[SCAN0] Pb10SSe8Te [P-1]: computed band gap = 1.57 eV
[r2SCAN meta-GGA] B1 SeY, (001) facet, 11.4 Å thick: computed band gap = 0.00 eV; vs lab value: bulk SeY (Fm-3m): band gap = 0 eV (a metal, no gap)
[vdW-DF-cx] NiIn3 [P42/mnm], (100) surface, 6.8 Å film: computed band gap = 0.00 eV
[mBEEF] BaGeMg [P213]: computed band gap = 0.84 eV
[HSE06 hybrid DFT] MnFeGe [Cmcm]: computed band gap = 0.00 eV
[r2SCAN meta-GGA] Co2NiRu2Si10, slab model of the (110) surface, slab thickness of about 9 Å, indexed in the ordered cell, Co atoms nearest the surface replaced with V: computed band gap = 0.00 eV
[r2SCAN meta-GGA] Sc6MnAs2 [P-62m], (10-10) surface, 18.7 Å film: computed band gap = 0.00 eV
[HSE06 hybrid DFT] CuHfSi2, slab model of the (100) surface, thickness of about 7 Å, with substitution of the outermost Cu by Ag: computed band gap = 0.00 eV
[r2SCAN meta-GGA] AgInLaMg [F-43m], (110) facet, 10.3 Å thick: computed band gap = 0.00 eV
[HSEsol] ordered Cd0.8Hg0.2Se [I-4m2], (100) facet, 8.6 Å thick: computed band gap = 1.88 eV
[HSEsol] BiIn2O4Sb [P2/m]: computed band gap = 0.00 eV
[GW (G0W0@r²SCAN)] ordered GeS0.25Se0.75 [P21/m], two-dimensional (2D) nanosheet, 2 monolayers: computed band gap = 1.96 eV; vs lab value: GeS0.25Se0.75 (alloy, Pnma): band gap = 1.27 eV (nanostructure, diffuse reflectance)